Calculated properties

[PBEsol on HSE06 bands with spin–orbit coupling] zirconium germanate (space group Cmmm, no. 65), under biaxial strain of -0.75% in the (010) plane: one-third of the trace of the electron mobility tensor at 300 K = 178.8 cm²/Vs, mean electron mobility in the plane of strain at 300 K = 214.5 cm²/Vs, μe at 300 K (⊥ strained plane) = 107.3 cm²/Vs
[PBEsol on HSE06 bands with spin–orbit coupling] MgGeSe2 (space group P-3m1): one-third of the trace of the electron mobility tensor at 300 K = 265.2 cm²/Vs, mobility of electrons within the basal plane at T = 300 K = 311.6 cm²/Vs, electron mobility along the c axis at 300 K = 172.5 cm²/Vs, orientation-averaged mobility of holes at 300 K = 23.97 cm²/Vs, hole mobility in the ab plane at 300 K = 18.84 cm²/Vs, c-axis hole mobility at 300 K = 34.24 cm²/Vs
[PBEsol on HSE06 bands with spin–orbit coupling] ordered MgSe0.5Te0.5 (space group R-3m, no. 166): one-third of the trace of the electron mobility tensor at 300 K = 177.9 cm²/Vs, mobility of electrons within the basal plane at T = 300 K = 179.5 cm²/Vs, electron mobility along the c axis at 300 K = 174.8 cm²/Vs, mean electron mobility in the plane of strain at 300 K = 179.5 cm²/Vs, μe at 300 K (⊥ strained plane) = 174.8 cm²/Vs, orientation-averaged mobility of holes at 300 K = 61.28 cm²/Vs
[PBEsol on HSE06 bands with spin–orbit coupling] ordered AlP0.5Sb0.5 (space group P-4m2, no. 115), under biaxial strain of -2% in the (110) plane: one-third of the trace of the electron mobility tensor at 300 K = 891.0 cm²/Vs, mean electron mobility in the plane of strain at 300 K = 879.7 cm²/Vs, μe at 300 K (⊥ strained plane) = 913.5 cm²/Vs, orientation-averaged mobility of holes at 300 K = 796.1 cm²/Vs, μh (300 K, perpendicular to the strained plane) = 791.0 cm²/Vs
[PBEsol on HSE06 bands with spin–orbit coupling] Si5Ge (space group I-4m2) (remark: doubtful): one-third of the trace of the electron mobility tensor at 300 K = 1397 cm²/Vs, mobility of electrons within the basal plane at T = 300 K = 1446 cm²/Vs, electron mobility along the c axis at 300 K = 1301 cm²/Vs, orientation-averaged mobility of holes at 300 K = 962.1 cm²/Vs, c-axis hole mobility at 300 K = 946.4 cm²/Vs
[PBEsol on HSE06 bands with spin–orbit coupling] rock-salt ZnO (space group Fm-3m), +5.4% shear strain between [110] and [001]: one-third of the trace of the electron mobility tensor at 300 K = 415.1 cm²/Vs [lab value: unstrained ZnO (zincite, P63mc): electron mobility 200 cm²/(V s) (lattice mobility)]
[PBEsol on HSE06 bands with spin–orbit coupling] zirconium trisulfide (space group P21/m, no. 11): one-third of the trace of the electron mobility tensor at 300 K = 51.70 cm²/Vs, electron mobility μe in the loading direction at T = 300 K = 51.22 cm²/Vs, mean electron mobility transverse to the applied stress at 300 K = 51.94 cm²/Vs, orientation-averaged mobility of holes at 300 K = 31.97 cm²/Vs, longitudinal hole mobility μh (along the stress, T = 300 K) = 19.30 cm²/Vs, mean hole mobility transverse to the applied stress at 300 K = 38.30 cm²/Vs [lab value: electron mobility 10.3 cm²/(V s) (2.3e+16 carriers per cm³, 289 K, Hall mobility, Hall effect)]
[PBEsol on HSE06 bands with spin–orbit coupling] ordered Sc0.75Al0.25N (space group R-3m, no. 166): one-third of the trace of the electron mobility tensor at 300 K = 716.4 cm²/Vs, mobility of electrons within the basal plane at T = 300 K = 738.5 cm²/Vs, electron mobility along the c axis at 300 K = 672.3 cm²/Vs, mean electron mobility in the plane of strain at 300 K = 738.5 cm²/Vs, μe at 300 K (⊥ strained plane) = 672.3 cm²/Vs, orientation-averaged mobility of holes at 300 K = 427.4 cm²/Vs
[PBEsol on HSE06 bands with spin–orbit coupling] IGZO (space group R3m, no. 160), under biaxial strain of -1% in the (0001) plane: one-third of the trace of the electron mobility tensor at 300 K = 332.0 cm²/Vs, mean electron mobility in the plane of strain at 300 K = 347.6 cm²/Vs, μe at 300 K (⊥ strained plane) = 300.7 cm²/Vs [lab value: InGaZnO4 (amorphous): electron mobility 10 cm²/(V s) (Hall mobility, low-quality film (low laser fluence), annealed at 400 C)]
[PBEsol on HSE06 bands with spin–orbit coupling] ScIn2N3 (space group P-3m1), -0.75% biaxial strain in the (0001) plane: one-third of the trace of the electron mobility tensor at 300 K = 1281 cm²/Vs, mean electron mobility in the plane of strain at 300 K = 1246 cm²/Vs, μe at 300 K (⊥ strained plane) = 1352 cm²/Vs, orientation-averaged mobility of holes at 300 K = 138.3 cm²/Vs, hole mobility at 300 K averaged over directions in the strained plane = 184.1 cm²/Vs, μh (300 K, perpendicular to the strained plane) = 46.54 cm²/Vs
[PBEsol on HSE06 bands with spin–orbit coupling] half-Heusler NbRuSb (space group F-43m, no. 216): one-third of the trace of the electron mobility tensor at 300 K = 418.4 cm²/Vs, mean electron mobility in the plane of strain at 300 K = 418.4 cm²/Vs, μe at 300 K (⊥ strained plane) = 418.4 cm²/Vs, orientation-averaged mobility of holes at 300 K = 110.5 cm²/Vs, hole mobility at 300 K averaged over directions in the strained plane = 110.5 cm²/Vs, μh (300 K, perpendicular to the strained plane) = 110.5 cm²/Vs
[PBEsol on HSE06 bands with spin–orbit coupling] GaB2P2Sb (space group P3m1, no. 156): one-third of the trace of the electron mobility tensor at 300 K = 299.3 cm²/Vs, mobility of electrons within the basal plane at T = 300 K = 310.7 cm²/Vs, electron mobility along the c axis at 300 K = 276.4 cm²/Vs, orientation-averaged mobility of holes at 300 K = 1508 cm²/Vs, hole mobility in the ab plane at 300 K = 2031 cm²/Vs, c-axis hole mobility at 300 K = 461.4 cm²/Vs
[PBEsol on HSE06 bands with spin–orbit coupling] LiHfRhSn (space group F-43m, no. 216): one-third of the trace of the electron mobility tensor at 300 K = 12.79 cm²/Vs, orientation-averaged mobility of holes at 300 K = 88.34 cm²/Vs
[PBEsol on HSE06 bands with spin–orbit coupling] Ga3BN2P2 (space group P-4m2, no. 115): one-third of the trace of the electron mobility tensor at 300 K = 1204 cm²/Vs, mobility of electrons within the basal plane at T = 300 K = 1127 cm²/Vs, electron mobility along the c axis at 300 K = 1358 cm²/Vs, orientation-averaged mobility of holes at 300 K = 77.14 cm²/Vs, hole mobility in the ab plane at 300 K = 109.0 cm²/Vs, c-axis hole mobility at 300 K = 13.50 cm²/Vs
[PBEsol on HSE06 bands with spin–orbit coupling] B4P3Sb (space group Amm2), +0.75% uniaxial strain along [100] (remark: doubtful): one-third of the trace of the electron mobility tensor at 300 K = 810.0 cm²/Vs, electron mobility μe in the loading direction at T = 300 K = 1007 cm²/Vs, mean electron mobility transverse to the applied stress at 300 K = 711.2 cm²/Vs, orientation-averaged mobility of holes at 300 K = 2188 cm²/Vs, longitudinal hole mobility μh (along the stress, T = 300 K) = 3980 cm²/Vs, mean hole mobility transverse to the applied stress at 300 K = 1292 cm²/Vs
[PBEsol on HSE06 bands with spin–orbit coupling] MgTe (space group F-43m), -2.4% uniaxial strain along [001]: one-third of the trace of the electron mobility tensor at 300 K = 440.6 cm²/Vs, electron mobility μe in the loading direction at T = 300 K = 436.6 cm²/Vs, mean electron mobility transverse to the applied stress at 300 K = 442.5 cm²/Vs, orientation-averaged mobility of holes at 300 K = 38.94 cm²/Vs, longitudinal hole mobility μh (along the stress, T = 300 K) = 47.63 cm²/Vs, mean hole mobility transverse to the applied stress at 300 K = 34.59 cm²/Vs